Within WC, tetragonal Hg2PbGeP4 in I-4 is found to have a volume of 24.4 Å³/atom.
Within r2SCAN, Zr2AuGa in I4/mmm is found to have a phonon-limited resistivity at 300 K of 35.1 μΩ cm.
Within PBEsol, normal spinel magnesium aluminate (uniaxial strain ε = -4.5% along [111]) is found to have a lowest optical phonon at the zone centre (negative if imaginary) of 245.3 cm⁻¹, a mean lattice thermal conductivity at 300 K of 37.51 W/(m K), a lattice thermal conductivity across the c axis at 300 K of 36.29 W/(m K), a lattice thermal conductivity along the c axis at 300 K of 39.96 W/(m K) and a mean lattice thermal conductivity at 300 K with a single isotope of each element of 37.96 W/(m K). When unstrained MgAl2O4 (Fd-3m) is measured, the thermal conductivity is 15 W/(m K) (ceramic). When unstrained MgAl2O4 (spinel, Fd-3m) is measured, the thermal conductivity is 15.1 W/(m K) (ceramic).
Within PET-OMat-S (machine-learned potential), tetragonal magnesium indium tin nitride (MgIn2SnN4) in I-42m is found to have a volume of 15.2 Å³/atom.
tetragonal TlNaCdSnS4 in I-4 was studied in vdW-DF-cx (remark: doubtful: it relaxed to a cell whose proportions differ from the given one's by over 8%), where its energy of formation equals -0.75 eV/atom.
Pb4S2SeTe in P4mm (+4.5% uniaxial strain along [100]) was studied in MS-PBEl (remark: doubtful: the gap is so narrow that the bands may be crossed or inverted), where its calculated band gap equals 0.09 eV.
Within PBEsol, FrBe2BO3F2 in R32 is found to have an energy of formation of -2.84 eV/atom.
cubic CaMgAgGa intermetallic in F-43m was studied in LDA, where its volume equals 19.7 Å³/atom.
Within mBEEF, cubic Ca6SnSe2S6 in Fm-3m is found to have a hole mass (harmonic mean over directions) of 0.649 m_e.
Within PBEsol, Pd2AuSn2 in P-3m1 is found to have a density of states within about 0.2 eV of the Fermi level of 0.291 states/eV per atom.
Within optPBE-vdW, tetragonal LaLu2Cu intermetallic in P4mm is found to have a volume of 26.7 Å³/atom.
AgTaCu2 in P-6m2 was studied in PBEsol, where its resistivity times mean free path, ρλ (mean over directions) equals 9.362 10⁻¹⁶ Ω m², its resistivity times mean free path, ρλ (in the basal plane) equals 7.910 10⁻¹⁶ Ω m², its resistivity times mean free path, ρλ (along c) equals 14.79 10⁻¹⁶ Ω m², its Poisson's ratio (Hill average) equals 0.374, its longitudinal speed of sound in a polycrystal equals 4.178 km/s and its transverse speed of sound in a polycrystal equals 1.876 km/s.
monoclinic cadmium mercury selenide (Cd3HgSe4) in Cm was studied in PBEsol, where its volume equals 28.3 Å³/atom.
Within optPBE-vdW, MgScPt in I4mm (on the lattice of MgScNi) is found to have a lowest optical phonon at the zone centre (negative if imaginary) of 168.0 cm⁻¹.
Within SCAN+rVV10, tetragonal Rb2CdGeS4 in I-4 is found to have a volume of 27.9 Å³/atom.
Within PET-OMAD-S (machine-learned potential), tetragonal Cd2La2Sb2N in I4/mmm is found to have a bulk modulus of 63 GPa.
tetragonal Cs2N3Br in P4/mbm was studied in PBEsol, where its static permittivity equals 7.0.
Within HSE06, bronze-phase titanium dioxide (uniaxial strain ε = +1% along [001]) is found to have a calculated band gap of 4.35 eV. Measurements on TiO2 (TiO2 (B), C2/m) find a band gap of 3.0 eV (n-type).
zincblende beryllium oxide was studied in HISS, where its volume equals 6.7 Å³/atom. In the lab, BeO (P63mc) shows a volume of 6.90 Å³/atom (diffraction).
Within HSE06, monoclinic CdZn3S3Te in Cm is found to have a calculated band gap of 1.21 eV.
Within HSE06, trigonal CsRbTeSe in P3m1 is found to have a calculated band gap of 1.59 eV.
trigonal Ga2Al2P3Sb in P3m1 was studied in r2SCAN, where its volume equals 22.4 Å³/atom.
orthorhombic CuPtSn8 intermetallic in C222 was studied in r2SCAN (remark: without LO-TO splitting), where its top optical phonon equals 151 cm-1.
cubic indium niobate (InNbO4) in F-43m (fixed YNbO4 cell) was studied in r²SCAN+D3(BJ), where its lowest optical phonon at the zone centre (negative if imaginary) equals 138.8 cm⁻¹, its mean electronic relative permittivity equals 2.336, its long-wavelength refractive index (mean over directions) equals 1.528 and its birefringence (extraordinary less ordinary index) equals 0.000.